First-principles data

## rock-salt LiH
DFT (PBE) results
bulk modulus K: 37 GPa
measured: bulk modulus = 32.4 GPa